DFT results

GGA-PBEsol predicts that Ba2BeN2 in I4/mmm (uniaxial [100] strain of +1.5%) has a calculated band gap of 0.72 eV.
HSE06 gives CdKLiS2 in I-4m2 a volume of 23.6 Å³ per atom.
r2SCAN+SOC predicts that Ge2LaPtSi in I4mm has a volume of 19.6 Å³ per atom.
PBE0-1/3 predicts that F6NiZr in Fm-3m ((001) biaxial strain, ε = -0.75%) has a calculated band gap of 9.00 eV.
M06 gives Ca5MgS6 in C2/m a calculated band gap of 4.49 eV.
CHGNet 0.3.0 (machine-learned potential) gives CdPd2Y in P63/mmc (under 9 GPa) a volume of 19.0 Å³ per atom.
SevenNet-l3i5 (machine-learned potential) predicts that Ag4BaGe2Si2Sr in Amm2 ((001) biaxial strain, ε = +3%) has a lowest optical phonon at the zone centre (negative if imaginary) of 39.09 cm⁻¹.
GGA-PBEsol predicts that Cu2FeSiS4 in I-42m (remark: not the ground state) has an energy of formation of -0.45 eV per atom.
GGA-PBEsol predicts that Y4SbS3 in Cmmm has a calculated band gap of 0.00 eV.
SevenNet-l3i5 (machine-learned potential) predicts that Al2SSeTe in Cc has a volume of 29.5 Å³ per atom.
LDA+U gives CaF6VZn in P312 ((0001) biaxial strain, ε = +2.4%) a largest spin moment on one atom of 2.637 μB.
PET-OMat-S (machine-learned potential) gives Co2AlGe2 in P-3m1 (+1% biaxial strain in the (0001) plane) an energy relative to the unstrained cell of 2.017 meV/atom and a mean in-plane stress, positive in tension of 2.316 GPa.
HSE06 gives CuGa2AsS2 in I-4m2 (remark: without LO-TO splitting) a top optical phonon of 352 cm⁻¹.
vdW-DF2 predicts that BiInTe2 in R3m has an energy of formation of -0.31 eV per atom.
OFR2 gives cubic BaFeO3 in Pm-3m (at 3 GPa) a volume of 11.6 Å³ per atom. Experimentally, BaFeO3 (R3m) at ambient pressure has a volume of 13.08 Å³/atom (293 K, diffraction).
PET-OMat-S (machine-learned potential) gives HgMgPb2Te4 in P2/m an energy of formation of -0.39 eV per atom.